Simulation summary

[PBEsol] TaC in P-62m, -2% biaxial strain in the (10-10) plane: mean atomic volume = 11.8 Å^3/atom [experimental value: unstrained TaC (Fm-3m): volume = 11.04 Å³/atom (diffraction)]
[CHGNet 0.3.0 (machine-learned potential)] La3Cu2O7 in I4/mmm: lowest q = 0 optical phonon frequency ν_opt (minus sign if imaginary) = -53.52 1/cm